First-principles data

Calculations on ordered InTe₀.₅S₀.₅ in #69 (-1.6% uniaxial strain along [001]) with PBE0 yield a theoretical electronic band gap of 0.81 eV.
Calculations on Cu6MnO4 in P42/nmc with PBE+U yield an a-axis length of 7.243 Å and a lattice parameter c of 5.299 Å.
With DFT-LDA, we obtain for CdSnO₂ in #99 a theoretical minimum direct band gap of 0.963 eV.
With SevenNet-l3i5+D3(BJ) (machine-learned potential), we obtain for a 2D sheet of VS₂ (+3% biaxial strain in its plane) (remark: without LO-TO splitting) a highest-frequency Γ mode without LO–TO splitting of 453 cm-1.
With mBJ, we obtain for ordered In₀.₄Ga₀.₂Al₀.₄P in #8 a directionally averaged hole effective mass (harmonic mean) of 0.356 m_e.
Calculations on hcp Ti with r2SCAN meta-GGA (remark: without LO-TO splitting) yield a highest-frequency Γ mode without LO–TO splitting of 171 cm-1.
With GGA-PBEsol, we obtain for SrScSn₂Si₂ in #38 a theoretical electronic band gap of 0.00 eV.
With AM05, we obtain for MnN in #225 an average volume per atom of 8.3 A^3/atom.
Calculations on ordered Hf₀.₂₅Ti₀.₂₅Zr₀.₅O₂ in #121 (+1.5% biaxial strain in the (001) plane) with GGA-PBEsol yield a strain-induced change in total energy of 7.561 meV/atom and an average of the two in-plane principal stresses (tension taken as positive) of 7.296 GPa.
Calculations on ordered Hf₀.₅Zr₀.₅MoSi in #26 with PET-OMat-S (machine-learned potential) yield an average volume per atom of 16.8 A^3/atom.
In the lab, unstrained Te (P3121) shows a volume of 33.99 Å³/atom (diffraction). With PET-MAD-S 1.6+D3(BJ) (machine-learned potential), we obtain for Te-I (+2% biaxial strain in the (0001) plane) an average volume per atom of 35.7 A^3/atom.
Calculations on ordered WS₀.₇₅Se₁.₂₅ in #156 (-1% biaxial strain in the (0001) plane) with GGA-PBE yield a theoretical minimum direct band gap of 1.409 eV.
With GGA-PBE, we obtain for ZrOS in #216 a heat of formation of -1.84 eV per atom.
Calculations on a 2D sheet of GeSb₂Te₄ with GLLB-SC yield a theoretical minimum direct band gap of 0.852 eV.
Calculations on InB₃N₂P₂ in #156 with DFT-LDA yield a near-Fermi-level density of states (DOS, window half-width ≈ 0.2 eV) of 0.282 states/eV per atom.
Calculations on B33 ZrNi (at 15 GPa) with r2SCAN meta-GGA yield a near-Fermi-level density of states (DOS, window half-width ≈ 0.2 eV) of 0.567 states/eV per atom and a mean Fermi velocity ⟨v_F⟩ of 3.521 10⁵ m/s.
Calculations on ordered Sn₀.₅Ge₀.₂₅Si₀.₂₅O₂ in #12 with r2SCAN meta-GGA yield an average electron effective mass of 0.26 m_e.
Calculations on ordered Cd₀.₂₅Hg₀.₂₅Zn₀.₅S in #156 with r2SCAN meta-GGA yield a theoretical minimum direct band gap of 1.119 eV.
Calculations on LiAgSb₂O₆ in #155 with GGA-PBEsol (remark: doubtful: the gap is so narrow that the bands may be crossed or inverted) yield a theoretical minimum direct band gap of 0.076 eV.
With GGA-PBEsol, we obtain for AgCuSn₂ in #25 (on the lattice of AgCuAl2) (remark: doubtful) a direction-averaged ω_p of 9.987 eV.
With MACE-MPA-0 (machine-learned potential), we obtain for ordered Ge₀.₂₅Si₀.₇₅O₂ in #150 (P321 order with 12% unlike pairs) a ΔE relative to the P3 configuration of -3.201 meV/atom.
Calculations on rutile (TiO₂) (+2% uniaxial strain along [001], other dimensions held) with GFN1-xTB (tight binding) yield a wavenumber of the lowest-lying optical phonon at the Brillouin zone centre (negative if imaginary) of -204.8 cm-1.
With SevenNet-l3i5 (machine-learned potential), we obtain for PbAl2ZrO6 in I-42m a wavenumber of the lowest-lying optical phonon at the Brillouin zone centre (negative if imaginary) of -209.4 cm-1.
With GGA-PBEsol, we obtain for ordered AgTa₀.₅Nb₀.₅O₃ in #146 (+3% biaxial strain in the (0001) plane) a strain-induced change in total energy of 14.45 meV/atom and an average of the two in-plane principal stresses (tension taken as positive) of 6.286 GPa.